Crystal  Symmetry  measured  Theory  Shear modulus [GPa]  Young's modulus [GPa]
TiWSi4  F222  -  r2SCAN meta-GGA  134  322
In4Ge(PF6)4BrF  P1  -  r2SCAN meta-GGA  4  11
Li4NiH4  P42/n  -  r2SCAN meta-GGA  27  64
LaPrNiN2  Pnma  -  r2SCAN meta-GGA  61  158
Fe5AlSi4  P4/mmm  -  r2SCAN meta-GGA  157  391
alpha-Mg3Bi2  P-3m1  shear modulus = 13.4 GPa (resonant ultrasound spectroscopy), Young's modulus = 36 GPa (by resonant ultrasound spectroscopy)  r2SCAN meta-GGA  17  45
Sc2CO  R-3m  -  r2SCAN meta-GGA  128  308
orthorhombic LaTiO3  Pnma  -  r²SCAN+U  66  174